Computed values

CdMgSTe (P3m1, trigonal), +3% (0001) biaxial strain by PBE (remark: without LO-TO splitting) => highest zone-center phonon frequency 327 cm-1
gamma-Nb₅Si₃, -3% (112̄0) biaxial strain by PBEsol => lattice constant a 7.385 Å, lattice constant c 5.064 Å, density 7.422 g/cm³, mean distance to the nearest neighbour 2.556 Å, shortest distance from Nb to its first shell of neighbours 2.532 Å, longest distance from Nb to its first shell of neighbours 3.272 Å; vs experiment: unstrained Nb5Si3 (D8_8, P63/mcm): a = 7.52, c = 5.24 Å; unstrained Nb5Si3 (hexagonal, P63/mcm): density 7.05 g/cm³ (stabilized by carbon, nitrogen and boron)
MoTe₄Br (P1̄, triclinic), pressurized to 1 GPa by r²SCAN+rVV10 => volume 29 Å³/atom
NiCu (P4/nmm, tetragonal) by PET-OMat-S (machine-learned potential) => formation energy 0.0 eV/atom
Co2SnSi (Imm2), -3% biaxial strain in the (100) plane, other dimensions held by MACE-MPA-0 (machine-learned potential) => energy relative to the unstrained cell 34.84 meV/atom, mean in-plane stress, positive in tension -13.61 GPa
Pt₃Zn₃Si₂ (Pmmm, orthorhombic), pressurized to 8 GPa by revPBE (remark: doubtful: the k-mesh, or the interpolation on it, may be too coarse) => density of states within about 0.2 eV of the Fermi level 0.274 states/eV per atom
Mg3SeTe2 (Imm2) by GLLB-SC => calculated band gap 4.2 eV
MoSnSe₄ (P6̄m2, hexagonal), +2.25% (0001) biaxial strain by rev-vdW-DF2 => density of states within about 0.2 eV of the Fermi level 0.302 states/eV per atom
MnHfSi (Cmcm) by PBE => density of states within about 0.4 eV of the Fermi level 0.653 states/eV per atom, spin polarisation near the Fermi level -4.83 %, largest spin moment on one atom 1.380 μB
GeSi2O6 (C2), -0.8% uniaxial strain along [001] by PBE (remark: doubtful) => shortest distance from Ge to its first shell of neighbours 1.752 Å, longest distance from Ge to its first shell of neighbours 1.754 Å
Mn₂ZnSe₄ (Fd3̄m, cubic), +2.4% (001) biaxial strain by PBE => density of states within about 0.4 eV of the Fermi level 0.423 states/eV per atom, spin polarisation near the Fermi level 65.11 %, largest spin moment on one atom 3.784 μB, energy relative to the unstrained cell 3.622 meV/atom, mean in-plane stress, positive in tension 1.193 GPa
AlIn₃N₄ (Cm, monoclinic), -0.75% (001) biaxial strain by HSE06@PBE => calculated band gap 1.4 eV
LiCuIBr (P3m1) by optB88-vdW (remark: doubtful) => hole mass (harmonic mean over directions) 0.709 m_e
SbI₃ (P6₃, hexagonal), uniaxial strain ε = -3.6% along [112̄0] by LDA (remark: doubtful) => volume 38 Å³/atom; vs experiment: unstrained SbI3 (R-3): volume 42.20 Å³/atom (diffraction)
GaScYN₃ (Imm2, orthorhombic) by LDA (remark: without LO-TO splitting) => highest zone-center phonon frequency 594 cm-1
Cu3AsSe4 (I-42m) by r2SCAN => density of states within about 0.2 eV of the Fermi level 0.254 states/eV per atom